Crystal  Symmetry  Case  experiment  Theory  Result
InGa$_{2}$Al$_{2}$As$_{5}$  I$\bar{4}$m2, No. 119  -  -  PET-OMat-S (machine-learned potential)  minimum optical phonon frequency ω$_{min}$ at the Γ point (imaginary modes negative) 48.71 cm^-1; directionally averaged lattice thermal conductivity κ$_{L}$ at 300 K 16.29 W/m-K; κ$_{ph}$(300 K) perpendicular to the c axis 19.63 W/m-K; directionally averaged lattice thermal conductivity at 300 K without isotope scattering 16.39 W/m-K
BeHgZnTe$_{3}$  Imm2, No. 44  -  -  GAM  minimum optical phonon frequency ω$_{min}$ at the Γ point (imaginary modes negative) 28.30 cm^-1
BaSrPdAg  Amm2, No. 38  (001)-plane biaxial strain: +2%  -  HSE06  minimum optical phonon frequency ω$_{min}$ at the Γ point (imaginary modes negative) 55.89 cm^-1
Sn$_{3}$Ge$_{3}$Si$_{2}$  P3m1, No. 156  -  -  r2SCAN  minimum optical phonon frequency ω$_{min}$ at the Γ point (imaginary modes negative) 40.42 cm^-1
BaRuAs  P4/nmm  -  -  HSE06  minimum optical phonon frequency ω$_{min}$ at the Γ point (imaginary modes negative) 62.99 cm^-1
NbMoPd  P4/nmm, No. 129  (001)-plane biaxial strain: +1%  -  HSE06  minimum optical phonon frequency ω$_{min}$ at the Γ point (imaginary modes negative) 105.0 cm^-1
SrYAl$_{4}$  I$\bar{4}$m2, No. 119  -  -  HISS  minimum optical phonon frequency ω$_{min}$ at the Γ point (imaginary modes negative) 95.69 cm^-1
HgTa$_{2}$O$_{6}$  Imm2, No. 44  -  -  MACE-MPA-0 (machine-learned potential)  minimum optical phonon frequency ω$_{min}$ at the Γ point (imaginary modes negative) 33.91 cm^-1
SrO$_{2}$  Cmcm, No. 63  -3% uniaxial deformation along [100]  -  r2SCAN  minimum optical phonon frequency ω$_{min}$ at the Γ point (imaginary modes negative) 80.30 cm^-1; mean electronic dielectric constant ε$_{∞}$ 2.676; directionally averaged long-wavelength refractive index 1.636
Ta$_{2}$V$_{2}$W$_{3}$  R$\bar{3}$m, No. 166  -  -  PBEsol  minimum optical phonon frequency ω$_{min}$ at the Γ point (imaginary modes negative) 131.9 cm^-1; ρ$_{ph}$(300 K) in the ab plane 10.22 μΩ-cm; phonon resistivity ρ$_{ph}$ parallel to c at T = 300 K 10.51 μΩ-cm; e-ph coupling constant 0.487; electron mean free path at 300 K 6.590 nm
NiTeSe$_{4}$  P$\bar{1}$, No. 2  -  -  rVV10  minimum optical phonon frequency ω$_{min}$ at the Γ point (imaginary modes negative) 62.36 cm^-1
SrPdRuGe$_{2}$  I$\bar{4}$m2, No. 119  -  -  MACE-MPA-0 (machine-learned potential)  minimum optical phonon frequency ω$_{min}$ at the Γ point (imaginary modes negative) 99.69 cm^-1
TiVSn$_{2}$O$_{8}$  Immm, No. 71  -  -  PBEsol  minimum optical phonon frequency ω$_{min}$ at the Γ point (imaginary modes negative) -88.65 cm^-1
MgCo$_{5}$  P$\bar{6}$2m, No. 189  -  -  PBEsol  minimum optical phonon frequency ω$_{min}$ at the Γ point (imaginary modes negative) 114.9 cm^-1
BeZn$_{2}$S$_{3}$  Imm2, No. 44  3 GPa  -  r2SCAN  minimum optical phonon frequency ω$_{min}$ at the Γ point (imaginary modes negative) 92.75 cm^-1; mean electronic dielectric constant ε$_{∞}$ 5.324; directionally averaged long-wavelength refractive index 2.307
galena (PbS)  Fm$\bar{3}$m, No. 225  +1.5% uniaxial deformation along [110]  -  rVV10  minimum optical phonon frequency ω$_{min}$ at the Γ point (imaginary modes negative) 44.28 cm^-1
SnGeS4  I-4  +3% biaxial strain in the (100) plane  -  PET-OMAD-S (machine-learned potential)  minimum optical phonon frequency ω$_{min}$ at the Γ point (imaginary modes negative) 62.88 cm^-1
SrNiF6  R-3m  -3% biaxial strain in the (11-20) plane  -  PBEsol  minimum optical phonon frequency ω$_{min}$ at the Γ point (imaginary modes negative) -50.43 cm^-1; mean electronic dielectric constant ε$_{∞}$ 3.427; directionally averaged long-wavelength refractive index 1.851
CsTl$_{2}$BiF$_{6}$  R3, No. 146  -  -  PBEsol  minimum optical phonon frequency ω$_{min}$ at the Γ point (imaginary modes negative) 45.47 cm^-1; mean electronic dielectric constant ε$_{∞}$ 2.922; directionally averaged long-wavelength refractive index 1.709; birefringence (n$_{e}$ − n$_{o}$) -0.024
TiMoInC  P6$_{3}$mc, No. 186  -  -  PBEsol  minimum optical phonon frequency ω$_{min}$ at the Γ point (imaginary modes negative) 68.21 cm^-1; ρ$_{ph}$(300 K) in the ab plane 22.30 μΩ-cm; phonon resistivity ρ$_{ph}$ parallel to c at T = 300 K 37.92 μΩ-cm; e-ph coupling constant 0.296; electron mean free path at 300 K 6.807 nm
ScTe  P6$_{3}$/mmc, No. 194  1.5 GPa  -  PET-OMat-S (machine-learned potential)  minimum optical phonon frequency ω$_{min}$ at the Γ point (imaginary modes negative) 74.69 cm^-1
YAu$_{5}$  P4/mmm, No. 123  -  -  HSE06  minimum optical phonon frequency ω$_{min}$ at the Γ point (imaginary modes negative) 51.87 cm^-1
Ba$_{3}$SSe$_{2}$  Immm, No. 71  -  -  r2SCAN  minimum optical phonon frequency ω$_{min}$ at the Γ point (imaginary modes negative) 68.40 cm^-1; directionally averaged lattice thermal conductivity κ$_{L}$ at 300 K 4.824 W/m-K; directionally averaged lattice thermal conductivity at 300 K without isotope scattering 4.872 W/m-K
CaMg$_{2}$Sb$_{2}$  P$\bar{3}$m1, No. 164  +1% uniaxial deformation along [11$\bar{2}$0]  unstrained CaMg2Sb2 (P-3m1): thermal conductivity = 4.55 W/(m K) (polycrystal, 295 K, laser flash)  r2SCAN  minimum optical phonon frequency ω$_{min}$ at the Γ point (imaginary modes negative) 79.27 cm^-1; directionally averaged lattice thermal conductivity κ$_{L}$ at 300 K 5.267 W/m-K; κ$_{ph}$(300 K) perpendicular to the c axis 5.478 W/m-K; c-axis lattice thermal conductivity at 300 K 4.846 W/m-K; directionally averaged lattice thermal conductivity at 300 K without isotope scattering 5.341 W/m-K